DFT results

At the PET-OMat-S (machine-learned potential) level, Pb<sub>4</sub>SnSe<sub>5</sub>(110) (I4/mmm, tetragonal) (slab thickness = 12.1 Å) shows a surface energy of 0.1 J/m².
According to DFT-PBE, eta-Hf<sub>3</sub>N<sub>2</sub>(11-20) (slab thickness = 9.7 Å) has a work function of 3.3 eV.
According to hybrid DFT (HSE06), Sc<sub>4</sub>In<sub>3</sub>N<sub>7</sub> (C2/m, monoclinic) has a computed widest gap near the Fermi level of 1.547 eV and a computed gap between filled and empty levels of 1.547 eV.
According to HSE06@PBE, the (100) surface of Tl2ZnGeSe4 (I-42m) (7.9 Å film) has an ionization energy of 6.2 eV.
At the MACE-MPA-0 (machine-learned potential) level, HfVO<sub>4</sub> (P-42<sub>1</sub>m, tetragonal) shows an elastic constant C44 of 89.28 GPa, a Poisson's ratio (Hill average) of 0.308, a longitudinal speed of sound in a polycrystal of 6.804 km/s, a transverse speed of sound in a polycrystal of 3.581 km/s and an elastic Debye temperature of 527.5 K.
At the DFT (LDA) level, NbMoSe<sub>4</sub> (Pmmn, orthorhombic) (remark: doubtful) shows a density of states within about 0.4 eV of the Fermi level of 0.496 states/eV per atom.
At the PW91 level, Ga<sub>2</sub>NP(100) (Pmn2<sub>1</sub>, orthorhombic) (slab thickness = 7.0 Å) shows an electron affinity of 3.6 eV.
According to PBE+D3(BJ), Mg<sub>3</sub>ZnS<sub>4</sub>(11-20) (P-6m2, hexagonal) (slab thickness = 10.6 Å) has an ionization energy of 5.8 eV.
At the SevenNet-l3i5 (machine-learned potential) level, GeO<sub>2</sub> (germanium dioxide) (P6<sub>4</sub>22, hexagonal) shows a volume of 17 Å³ per atom. Experimentally, GeO2 (P42/mnm) has a volume of 9.26 Å³/atom (diffraction).
At the PBE0 level, the (11-20) surface of 4H-ZnS (P63mc) (5.7 Å film) shows a computed smallest direct gap of 4.605 eV. When bulk ZnS (4H, P63mc) is measured, the band gap is 3.85 eV.
According to DFT-PBEsol, CoMn (R-3m, rhombohedral) (remark: doubtful) has a formation energy of 0.0 eV per atom.
At the MACE-MPA-0+D3(BJ) (machine-learned potential) level, the (010) surface of RbKCu2O4 (Amm2) (9.4 Å film) shows a surface energy of 0.4 J/m².